Within GGA-PBEsol, Tl₃Ag₃Te₄Se₂ [C2/m] is found to have a calculated band gap of 0.0 eV.

RhSbSe [P2₁3] (under 10 GPa pressure) was studied in HSE12s, where its calculated band gap equals 1.3 eV.

Hg₃SeTe₂ [P4̄m2] (using the Cd₃SeTe₂ cell parameters) was studied in AK13, where its calculated band gap equals 0.0 eV.

FeOsC8O8 [C2/m] was studied in rVV10, where its calculated band gap equals 2.2 eV.

Within HSE, wurtzite BeS is found to have a calculated band gap of 4.7 eV. Experiment gives BeS (F-43m) a band gap of 5.5 eV.

AgGeP [R3m] (using the AuGeP cell parameters) was studied in HSE, where its calculated band gap equals 1.2 eV.

Within rVV10, Sn₂HfTe₆ [R3̄] (under 2 GPa pressure) is found to have a calculated band gap of 0.0 eV.

CrFeB8 [P2/m] was studied in LDA, where its calculated band gap equals 0.0 eV.

Within MS1, Cu₃V [Pm3̄m] is found to have a calculated band gap of 0.0 eV.

ScLiO₂ [I4₁/amd] was studied in evGW0@r²SCAN, where its calculated band gap equals 6.9 eV.

Within HSE12s, ScHfN [P-6m2] is found to have a calculated band gap of 0.0 eV.

NOClF₄ [I4cm] (under 4.5 GPa pressure) was studied in vdW-DF2, where its calculated band gap equals 2.2 eV.

Ru₂CaGeAs [I4mm] was studied in HSE, where its calculated band gap equals 0.0 eV.

Within r²SCAN+SOC, Cd4Hg2STe5 [P3m1] (+2% biaxial strain in the (0001) plane) (remark: doubtful: the gap is so narrow that the bands may be crossed or inverted) is found to have a calculated band gap of 0.0 eV.

Within RS-DDH, SnSc₂GeO₇ [Cm] is found to have a calculated band gap of 6.3 eV.

SnCdAg₂STe₃ [Cm] (-3% strain along [010], no Poisson relaxation) was studied in HSE, where its calculated band gap equals 0.5 eV.

Within GGA-PBEsol, Cd₃Pb₂SSe₄ [Imm2] is found to have a calculated band gap of 0.4 eV.

Ga₄InSb₅ [Imm2] was studied in r²SCAN, where its calculated band gap equals 0.2 eV.

Within HSE, Be₂CdS₂Se [Imm2] (uniaxially strained by -0.8% along [100]) is found to have a calculated band gap of 2.6 eV.

Within LDA, Rh₂Re [Cmcm] is found to have a calculated band gap of 0.0 eV.

Within HSE03, Ti₂BaN₃ [Immm] (using the CaTi₂N₃ cell parameters) is found to have a calculated band gap of 0.0 eV.

Ru3Mo3Al2 [R32] was studied in HSE, where its calculated band gap equals 0.0 eV.

rocksalt SrO [Fm3̄m] (+3.6% shear, axes [001] and [110]) was studied in sX-LDA, where its calculated band gap equals 4.4 eV. Measurements on unstrained SrO (rocksalt, Fm-3m) find a band gap of 6.1 eV (powder, O K-edge XES and XAS).

Within LDA, SrCaSe4 [P2/c] (remark: doubtful: this method may have relaxed the cell to another structure than the given one) is found to have a calculated band gap of 0.6 eV.

Nb3WO8 [Pm-3m] (+2.4% uniaxial strain along [111]) was studied in vdW-DF-cx, where its calculated band gap equals 0.0 eV.

AlGa₃P₂As₂ [Pmm2] (under 1.5 GPa pressure) was studied in HSE, where its calculated band gap equals 1.9 eV.

CdMgO₂ [Pmmn] (using the MgZnO₂ cell parameters) was studied in HSE, where its calculated band gap equals 3.2 eV.

PNO [Cc] (+3% (001) biaxial strain, out-of-plane dimension fixed) was studied in r²SCAN, where its calculated band gap equals 5.7 eV.

Cu₂AuPd₅ [I4/mmm] was studied in HSE, where its calculated band gap equals 0.0 eV.

Within evGW0@PBEsol, sinoite (Si₂N₂O) (-1.6% (100) biaxial strain) is found to have a calculated band gap of 7.4 eV.

Within LDA (VWN), BiSc₂S [C2/m] is found to have a calculated band gap of 0.0 eV.

Within HSE, La3Au3Bi2SbH3 [R3] is found to have a calculated band gap of 0.5 eV.